DFT results

Crystal; Space group; Case; Method; Remark; Result; expt.
BaHfO₆Ti₂; P4/mmm; P = 16 GPa; r²SCAN; -; density of states within about 0.2 eV of the Fermi level 0.433 states/eV per atom; -
GaNaOS; P3m1; -; PW91; -; density of states within about 0.2 eV of the Fermi level 0.308 states/eV per atom; -
Au₄O₄V; I4̄2m; +3% strain along [001], no Poisson relaxation; PBE; -; density of states within about 0.2 eV of the Fermi level 0.352 states/eV per atom; -
HfReS2Se2; P-6m2; +2.4% biaxial strain in the (0001) plane; r²SCAN; -; density of states within about 0.2 eV of the Fermi level 0.367 states/eV per atom; -
N₂NbTa; Pmm2; strained +3% in shear between [100] and [001]; r²SCAN; -; density of states within about 0.2 eV of the Fermi level 0.045 states/eV per atom; -
Ir; -; -; revTPSS; -; "density of states within about 0.2 eV of the Fermi level 0.913 states/eV per atom; shear modulus (Hill average) 250.0 GPa; Young's modulus (Hill average) 618.4 GPa; elastic constant C11 654.3 GPa; elastic constant C12 260.3 GPa; elastic constant C44 293.1 GPa"; shear modulus 214 GPa, Young's modulus 528 GPa (fcc, 293 K), C11 596 GPa (0 K), C12 242 GPa (single crystal, 300 K), C44 270 GPa (0 K)
AgLi₂Sb; Fm3̄m; -; PBE; -; "density of states within about 0.2 eV of the Fermi level 0.278 states/eV per atom; mean Fermi velocity 6.635 10⁵ m/s"; -
Ge₅Si₃Sn₂; R3m; -4.5% strain along [11̄00], no Poisson relaxation; PBE; -; "density of states within about 0.2 eV of the Fermi level 0.092 states/eV per atom; energy relative to the unstrained cell 18.11 meV/atom; uniaxial stress, positive in tension -5.155 GPa"; -
AlBPSb; P3m1; -; LDA; -; "density of states within about 0.2 eV of the Fermi level 0.350 states/eV per atom; mean Fermi velocity 8.652 10⁵ m/s"; -
GaLuPb; Imma; -; r²SCAN+rVV10; -; density of states within about 0.2 eV of the Fermi level 0.536 states/eV per atom; -
MgHfTa2; Pmm2; at 8 GPa; SCAN; -; density of states within about 0.2 eV of the Fermi level 0.865 states/eV per atom; -
O₅TiW; Amm2; (001)-plane biaxial strain: +2.4%, cell clamped out of plane; vdW-DF-C09; doubtful; density of states within about 0.2 eV of the Fermi level 0.094 states/eV per atom; -
Hf2Zn; I4/mmm; -; r²SCAN; -; "density of states within about 0.2 eV of the Fermi level 0.625 states/eV per atom; mean Fermi velocity 4.434 10⁵ m/s"; -
hexagonal B₂Ta; -; +1.5% equibiaxial strain in (0001); PBEsol; -; "density of states within about 0.2 eV of the Fermi level 0.319 states/eV per atom; mean Fermi velocity 8.876 10⁵ m/s; energy relative to the unstrained cell 6.770 meV/atom; mean in-plane stress, positive in tension 8.164 GPa"; -
Ag3CuNi2Sn2; P-4m2; +1.6% uniaxial strain along [100]; LDA; -; density of states within about 0.2 eV of the Fermi level 0.467 states/eV per atom; -
ZrTiSi2; Pmmn; on the lattice of ZrTiGe2; optB88-vdW; -; density of states within about 0.2 eV of the Fermi level 0.483 states/eV per atom; -